{"formula": "Y2CuGa", "sg": "P4/mmm", "xc": "r2SCAN", "ab-plane electron-phonon resistivity at 300 K [micro-ohm cm]": 41.72, "c-axis resistivity due to electron-phonon scattering at 300 K [micro-ohm cm]": 38.19, "λ_ep": 0.473, "electron mean free path at 300 K [nm]": 4.184}
{"formula": "Ca4NAsTe", "sg": "Cmcm", "xc": "PET-OMAD-S (machine-learned potential)", "V/N [Å³ per atom]": 23.9}
{"formula": "CsKLi2S2", "sg": "P4mm", "xc": "HSE06", "calculated smallest valence-to-conduction band gap at the same k-point [eV]": 3.618, "hole effective mass (harmonic mean over directions) [m_0]": 1.075}
{"formula": "Zr4C3O", "sg": "Pm-3m", "xc": "HSE06", "E_f [eV/atom]": -1.47}
{"formula": "pyrite-type nickel disulfide", "sg": "Pa-3", "xc": "r2SCAN", "V/N [Å³ per atom]": 14.6, "observed": "volume 15.24 Å³/atom (135 K, diffraction)"}
{"formula": "ScAuO2", "sg": "R-3m", "xc": "MACE-MPA-0+D3(BJ) (machine-learned potential)", "remark": "without LO-TO splitting", "highest optical phonon frequency at Γ [cm⁻¹]": 583}
{"formula": "SrZnO2", "sg": "R-3m", "xc": "HSE06", "calculated smallest valence-to-conduction band gap at the same k-point [eV]": 4.102, "observed": "SrZnO2 (Pnma): band gap 3.95 eV (nanostructure, optical absorption edge)"}
{"formula": "SrHSI", "sg": "P6_3mc", "xc": "LDA", "remark": "doubtful: it relaxed to a cell whose proportions differ from the given one's by over 8%; without LO-TO splitting", "highest optical phonon frequency at Γ [cm⁻¹]": 2515}
{"formula": "ordered Rb0.5K0.5CaP", "sg": "P4mm", "case": "fixed RbKCa2As2 cell", "xc": "r2SCAN", "remark": "without LO-TO splitting", "highest optical phonon frequency at Γ [cm⁻¹]": 237}
{"formula": "ordered LaSn0.25Ge0.75", "sg": "Cm", "xc": "HSE06", "DOS within ~0.2 eV of E_F [states/eV per atom]": 0.589}
{"formula": "LiTaOsSi", "sg": "F-43m", "xc": "LDA", "hole effective mass (harmonic mean over directions) [m_0]": 0.484}
{"formula": "LaCo3Pd2", "sg": "Cmmm", "case": "-1% uniaxial strain along [010]", "xc": "r2SCAN", "remark": "without LO-TO splitting", "highest optical phonon frequency at Γ [cm⁻¹]": 286}